Formula & Symmetry & Method & Remark & Result & experimental value \\
\hline
strontium tantalum oxide (Sr$_{2}$TaO$_{4}$) & I4/mmm, tetragonal & DFT (r2SCAN) & - & net moment 0.00 μB per atom & - \\
double perovskite Sr$_{2}$InTaO$_{6}$ & - & hybrid DFT (HSE06) & - & theoretical least direct gap 6.03 eV; density 7.04 g/cm³; energy above competing phases -40 meV/atom & band gap 3.84 eV (powder, diffuse reflectance) \\
sodium tin chloride (Na$_{2}$SnCl$_{4}$) & Imma, orthorhombic & DFT (r2SCAN) & - & shear modulus 5 GPa; Young's modulus 14 GPa & - \\
thorium oxide (ThO) & Fm$\bar{3}$m, cubic & DFT (PBE) & - & net moment 0.00 μB per atom & - \\
lead tungsten oxide (PbWO$_{4}$) & I4$_{1}$/amd, tetragonal & hybrid DFT (HSE06) & - & theoretical band gap 4.67 eV & PbWO4 (I41/a): optical gap 3.8 eV (Urbach fit of room-temperature absorption edge) \\
potassium lithium beryllium oxide (KLiBeO$_{2}$) & Pbcm, orthorhombic & r2SCAN+rVV10 & - & volume 13.0 Å³ per atom & - \\
LiC$_{6}$Br & P$\bar{6}$, hexagonal & r2SCAN+rVV10 & - & energy of formation -0.39 eV per atom & - \\
(HNO$_{3}$)$_{2}$(Cl$_{2}$) & P$\bar{1}$, triclinic & r2SCAN+D4 & - & volume 14.2 Å³ per atom & - \\
K2CuBi & Cmcm & hybrid DFT (HSE06) & - & theoretical least direct gap 1.62 eV & - \\
CsIF$_{6}$ & Cmcm, orthorhombic & DFT (PBE) & - & volume 37.5 Å³ per atom & - \\
sodium thulium silver telluride (NaTm$_{2}$AgTe$_{4}$) & C2/m, monoclinic & HSEsol & 4f levels left out & theoretical band gap 1.58 eV & - \\
intermetallic VRe$_{2}$ & I4/mmm, tetragonal & DFT (r2SCAN) & - & shear modulus 163 GPa; Young's modulus 420 GPa & - \\
Bi2SiO5 & Cmc21 & DFT (r2SCAN) & - & density 7.82 g/cm³; energy above competing phases 11 meV/atom; cohesive energy 4.91 eV/atom & - \\
thorium osmium boride (ThOs$_{2}$B$_{2}$) & I4/mmm, tetragonal & DFT (r2SCAN) & - & energy of formation -0.45 eV per atom & - \\
antiperovskite Ni$_{3}$GaC & - & DFT (r2SCAN) & - & centre of the filled Ni d states -2.41 eV & - \\
(C4H14N2)(ClO4)2 & C2/m & r2SCAN+D4 & - & net moment 0.00 μB per atom & - \\